Within r²SCAN, Ni4CuSn (C2/m) is found to have a shortest nearest-neighbor distance of 2.469 angstrom.

The (110) surface of Rb2VF2Cl4 (C2/m) (5.6 Å film) was studied in HSEsol, where its ionization energy equals 7.60 eV.

Within r²SCAN, Sr2CaZn9 (C2/m) is found to have a cell parameter a of 9.705 angstrom, a b-axis lattice constant of 5.605 angstrom, a c lattice constant of 9.264 angstrom, a density ρ of 5.652 g/cm3, a mean nearest-neighbour distance of 2.776 angstrom and a β (conventional cell) of 110.4 degrees.

Within rMS-RPBEl, a neutral Te-on-Pd antisite (site 1 of 5) in CrPd14Te (P4/mmm) (32-atom cell) (remark: doubtful) is found to have a total spin magnetic moment of the cell of 5.941 Bohr magnetons.

Within PET-OMAD-S (machine-learned potential), HfGe (Fm-3m) is found to have a volume per atom of 19.3 A^3/atom.

Within LDA, Mg3InO (Pm-3m) is found to have a DOS within ~0.4 eV of EF of 0.307 states/eV per atom.

Within PBEsol, Al_Si (6-fold site) in Sc3Si5 (P31m) (substitution level 1/15) is found to have a DOS within ~0.4 eV of EF of 0.344 states/eV per atom.

Within HSE06, Ga substituting for Ge in GeO2 (Pnma) (1 in 8) (remark: doubtful: it includes the strain energy of another functional's geometry) is found to have a substitution energy of 2.46 eV.

HfSeTe (C2/m) was studied in rev-vdW-DF2, where its DOS within ~0.4 eV of EF equals 0.141 states/eV per atom.

Co6Fe3Al2In (Immm) was studied in r²SCAN, where its compression modulus equals 185 GPa.

Within OFR2, As_Se (site 2 of 4) in Ta3RuSe8 (Cm) (substitution level 1/16) is found to have a DOS within ~0.4 eV of EF of 0.442 states/eV per atom.

Within r²SCAN, V_Sn^{0} in Pt9Sn2Bi (P4/mmm) (supercell size: 24 atoms, reference: pure elements) is found to have a defect formation enthalpy ΔHf of 1.78 eV.

V_Si^{0} in YAuSi (P-6m2) (supercell size: 36 atoms, reference: pure elements) was studied in r2SCAN+SOC, where its defect formation enthalpy ΔHf equals 2.04 eV.

Within PBEsol, Ti_Nb in Nb2MoNi (P4/mmm) (substitution level 1/16) (remark: doubtful: the result may have an error that comes from the set-up or the analysis) is found to have a substitution energy of -0.57 eV.

UPTe (I4/mmm) was studied in SevenNet-l3i5 (machine-learned potential), where its volume per atom equals 23.4 A^3/atom. In the lab, it shows a volume of 23.85 Å³/atom (diffraction).

Within PBEsol, Ga7Te10 (R32) is found to have an E_form of -0.29 eV atom⁻¹. In experiments on it, the formation enthalpy is -958 kJ/mol, or -0.584 eV per atom (relying on a tabulated enthalpy of Ga₂Te₃, at 298 K, by the electromotive force method).

a (0 0 1)-oriented Ti2Co surface (I4/mmm) (9.5 Å thin film) was studied in r²SCAN (remark: doubtful), where its workfunction equals 3.80 eV.

The (100) surface of GdCu2Si2 (I4/mmm) (7.9 Å film) was studied in MACE-MPA-0 (machine-learned potential), where its surface energy γ equals 1.48 J m-2.

Within PBEsol, B_C^{0} (site 2 of 2) in LaYBC2 (I4mm) (25-atom supercell) is found to have a DOS within ~0.4 eV of EF of 0.295 states/eV per atom.

Within r2SCAN+D3(BJ), Sr2ZnAl3 (Cm) is found to have a volume per atom of 24.2 A^3/atom.

a (10-10)-oriented CaCu2Si surface (P6_3/mmc) (10.5 Å thin film) was studied in HSE06 (remark: doubtful: it includes the strain energy of another functional's geometry), where its surface energy γ equals 1.30 J m-2.

SnSi3O8 (P3) was studied in r²SCAN (remark: doubtful), where its hole effective mass (harmonic mean over directions) equals 2.406 mₑ.

Nb_Si in tetragonal yttrium disilicide (substitution level 1/20) was studied in r²SCAN, where its DOS within ~0.4 eV of EF equals 0.450 states/eV per atom.

Fe3Ga (I4/mmm) was studied in PBEsol, where its polycrystalline shear wave velocity equals 2.911 km s⁻¹ and its Debye temperature (elastic) equals 432.8 K.